First-principles data

PBEsol predicts that NiPt (R-3m) has a magnetic moment of 0.5 μB/atom. Experiment gives Ni0.5Pt0.5 (alloy, Fm-3m) a saturation moment per atom of 0.22 μB (average moment per atom).

PET-OMat-S (machine-learned potential) predicts that ordered W0.5Mo0.5O3 (P21) has a volume of 14 Å³/atom.

SevenNet-0 (machine-learned potential) gives Zr2TaNb2N5 (Imm2) a formation energy of -1.3 eV/atom.

PBE predicts that CrFeNi4S8 (F-43m) has a density of states within about 0.4 eV of the Fermi level of 0.624 states/eV per atom and an energy of mixing from FeNi2S4 and CrNi2S4 in the Fd-3m structure of 5.240 meV/atom.

HSE06@PBE predicts that the (1 1 0) surface of ordered Mg0.5Zn0.5O (P4/mmm) (8.5 Å thick film) has an ionization potential of 5.9 eV.

r²SCAN predicts that ordered Mg0.25Zn0.75O (Pm-3m) has a formation energy of -1.9 eV/atom.

optB88-vdW gives the (110) surface of B2 FeRh (Pm-3m) (6.4 Å film) a magnetic moment of 2.1 μB/atom.

BLYP gives the (1 1 0) surface of ordered In0.5Al0.5N (I-42d) (8.2 Å thick film) an ionization potential of 5.0 eV.

PBE0@PBE gives the (1 1 0) surface of zinc-blende Si0.5Ge0.5 (H-terminated 11.9 Å slab) a calculated smallest direct gap of 2.333 eV.

PBE+D3(BJ) predicts that an ultrathin sheet of Hf3S5Se (Cm) (2-layer-thick film) has a mean distance to the nearest neighbour of 2.551 Å, a height between the outermost atoms of 8.971 Å and a mean spacing of the layers of 5.867 Å.

rSCAN gives the (0001) surface of α-scandium (5.1 Å thick film) a work function of 3.7 eV. Experimentally, Sc (hcp, P63/mmc) has a work function of 3.5 eV.

PW91 predicts that the (1 0 0) surface of tetragonal hafnium oxide (10.8 Å thick film) has a calculated smallest direct gap of 3.762 eV. In experiments on bulk HfO2 (phase not stated), the smallest direct gap is 5.9 eV.

LAK predicts that bismuth telluride (Bi2Te3) (R-3m) ((0001) biaxial strain, ε_∥ = -2.25%) has a calculated widest gap near the Fermi level of 0.539 eV and a calculated gap between filled and empty levels of 0.539 eV. Experimentally, unstrained Bi2Te3 (trigonal, R-3m) has a band gap of 0.13 eV.

PBE+D3(BJ) predicts that the (1 0 1) surface of cupric oxide (CuO) (P42/mmc) (7.6 Å thick film) has a work function of 5.4 eV. Experimentally, CuO (tenorite, C2/c) has a work function of 5.3 eV.

LDA predicts that the (0001) surface of beta-silicon nitride (4.4 Å thick film) has an ionization potential of 6.0 eV.

PBEsol predicts that Co3PtSi4 (R3) has a calculated band gap of 0.0 eV.